First-principles data

At the PET-OMAD-S (machine-learned potential) level, Au₂AgZn (Pm) shows a formation enthalpy of -0.10 eV per atom.
According to PET-OMat-S (machine-learned potential), GaAl₂P₂Sb (Imm2) has a B0 of 66 GPa.
According to PBEsol, AuCu5Al2 (I4/mmm) has a density of states within about 0.2 eV of the Fermi energy of 0.315 states/eV per atom, a Hill shear modulus of 48.88 GPa, an E_VRH of 132.6 GPa, a stiffness matrix element C11 of 240.1 GPa, a stiffness matrix element C12 of 80.69 GPa and a stiffness matrix element C13 of 140.6 GPa.
According to HSE06, Fe₆SnGe (P4/mmm) (cell parameters taken from Fe₆AlGe) has a lowest optical phonon frequency at Γ (imaginary shown as negative) of 116.8 1/cm.
At the optPBE-vdW level, VCuAs (P4/nmm) shows a mean atomic volume of 14.8 Å3/atom.
At the HISS level, MgRh₂In (Fm-3m) (remark: doubtful) shows a mean Fermi speed of 9.790 10⁵ m/s.
At the PBEsol level, YPt₂Cu₃ (Imm2) shows a B0 of 154 GPa.
According to PET-MAD-S 1.6 (machine-learned potential), SrAg₄P₂ (R-3m) has a lowest optical phonon frequency at Γ (imaginary shown as negative) of 43.70 1/cm.
At the HSE06 level, Fr₃CsPt₂H₄ (Amm2) (+3% equibiaxial strain in (100)) shows a theoretical direct band gap of 2.033 eV.
According to WC, beta-cristobalite-type GeO2 (I-42d) has a mean atomic volume of 16.1 Å3/atom. Experimentally, GeO2 (P42/mnm) has a volume of 9.22 Å³/atom (diffraction).
According to r2SCAN, Sr4SbCl5 (Immm) (on the lattice of Ba4SbCl5) has a lowest optical phonon frequency at Γ (imaginary shown as negative) of -58.38 1/cm, a mean electronic dielectric constant ε∞ of 3.255 and a n∞ (orientational average) of 1.804.
At the HSE06 level, Lu2TaNbSe8 (C2) shows a formation enthalpy of -1.19 eV per atom.
According to PET-OMAD-S (machine-learned potential), Rb₂MgCdAs₂ (P-4m2) (remark: without LO-TO splitting) has a highest phonon wavenumber at q = 0 (without LO–TO splitting) of 249 1/cm.
According to LDA, Na₄BrCl₃ (Pm-3m) has a formation enthalpy of -1.93 eV per atom.
According to PBEsol, Pb₃CdTe₄ (Cmmm) has a Hill shear modulus of 21.32 GPa, an E_VRH of 55.56 GPa, a Hill-averaged Poisson ratio of 0.303, a polycrystalline P-wave velocity of 3.046 km s⁻¹, a S-wave velocity of the polycrystalline material of 1.619 km s⁻¹ and a Debye temperature derived from elastic moduli of 170.1 K.
According to r2SCAN, InAlSb₂ (R3m) has a mean atomic volume of 32.3 Å3/atom.
According to PBEsol, NbTa₂Mo (F-43m) (cell parameters taken from NbW₂Mo) (remark: doubtful) has a mean Fermi speed of 6.387 10⁵ m/s.
According to PET-OMat-S (machine-learned potential), Zr₃In₂Zn (P4/mmm) has a Hill shear modulus of 34.87 GPa, an E_VRH of 92.95 GPa, a stiffness matrix element C11 of 126.1 GPa, a stiffness matrix element C12 of 70.14 GPa, a stiffness matrix element C13 of 83.42 GPa and a stiffness matrix element C33 of 107.9 GPa.
At the r2SCAN+rVV10 level, CaGa2Si2 (P-3m1) (on the lattice of LaGa2Si2) shows a density of states within about 0.2 eV of the Fermi energy of 0.274 states/eV per atom.
According to PBEsol, AlNbO4 (Pnc2) has a lowest optical phonon frequency at Γ (imaginary shown as negative) of 144.1 1/cm.
At the MACE-MPA-0 (machine-learned potential) level, In₅P₄Sb (Imm2) shows a lowest optical phonon frequency at Γ (imaginary shown as negative) of 42.70 1/cm.
According to SCAN, ScRhAu2 (P4/mmm) (remark: doubtful) has a mean Fermi speed of 4.883 10⁵ m/s.
At the PBEsol level, B₂CTe (I-42d) shows a Hill shear modulus of 144.0 GPa, an E_VRH of 339.1 GPa, a stiffness matrix element C11 of 343.4 GPa, a stiffness matrix element C12 of 62.98 GPa, a stiffness matrix element C13 of 111.7 GPa and a stiffness matrix element C33 of 318.2 GPa.
According to r2SCAN, SrAgPtSi₂ (I-4m2) has a ρ of 7.760 g/cm3, an average nearest-neighbor distance of 2.652 Å, an a-axis lattice constant of 4.363 Å, a c-axis lattice parameter of 10.04 Å and an average distance from the Pt site to its 4 nearest neighbors of 2.536 Å.
According to r2SCAN, MgCdCo₂O₄ (R3m) (remark: not the ground state) has a density of states within about 0.2 eV of the Fermi energy of 0.253 states/eV per atom, a spin polarization ratio near the Fermi energy of -94.24 % and a largest on-site spin moment of 2.523 Bohr magnetons.
According to MACE-MPA-0 (machine-learned potential), Al₄As₃Sb (R3m) has a mean atomic volume of 24.7 Å3/atom.
At the PET-OMat-S (machine-learned potential) level, Y₃Au₂In (P4/mmm) (+2% equibiaxial strain in (100)) (remark: without LO-TO splitting) shows a highest phonon wavenumber at q = 0 (without LO–TO splitting) of 146 1/cm.
At the PET-OMat-S (machine-learned potential) level, YAu2As2 (P-3m1) shows a formation enthalpy of -0.54 eV per atom.
According to LDA, In2Se (P-3m1) (-1.5% biaxial strain in the (11-20) plane, other dimensions held) has a density of states within about 0.2 eV of the Fermi energy of 0.300 states/eV per atom, a mean Fermi speed of 9.129 10⁵ m/s, a strain energy of 3.845 meV/atom and a mean in-plane stress (negative in compression) of -1.743 GPa.
According to r2SCAN+rVV10, HfZr₄S₁₀ (C2/m) has a lowest optical phonon frequency at Γ (imaginary shown as negative) of 51.08 1/cm.
At the r2SCAN level, YbPdCu₄ (F-43m) (remark: without LO-TO splitting) shows a highest phonon wavenumber at q = 0 (without LO–TO splitting) of 299 1/cm.
At the r2SCAN+D3(BJ) level, HfS2BrCl (P1) (remark: doubtful) shows a CBM effective mass of 2.64 m_0.